Computed values

| Compound | Space group | System | Functional | Volume [Å³ per atom] | experiment |
|---|---|---|---|---|---|
| Hf3NiPt2 | P21/m, no. 11 | - | GGA-PBEsol | 17.5 | - |
| Ga2Pt4VZr | P-3m1, no. 164 | (2+2) SL | r2SCAN meta-GGA | 16.3 | - |
| AgAlS2 (silver thioaluminate) | P3m1, no. 156 | - | HSE06 hybrid DFT | 18.4 | volume = 18.14 Å³/atom (diffraction) |
| C3MgZn | P2/c, no. 13 | (2+2) SL | GGA-PBEsol | 12.2 | - |
| Hf2AgN | P63/mmc | - | PET-OMAD-S (machine-learned potential) | 15.6 | - |
| LiNaNbSe6Ta | Amm2, no. 38 | (2+2) SL | GGA-PBEsol | 32.0 | - |
| Cd2SiGeN4 | I-4 | 3 + 3 superlattice | TM | 12.4 | - |
| BC2MoW | Imm2, no. 44 | (3+3) SL | PET-MAD-S 1.6 (machine-learned potential) | 9.2 | - |